V2Al5Ge5 (Cmcm): calculated and measured properties

Volume: calculated: DFT-r2SCAN 16.36 Å³/atom; DFT-PBEsol 16.17 Å³/atom; DFT-PBE 16.73 Å³/atom | measured: 16.61 Å³/atom (293 K, diffraction)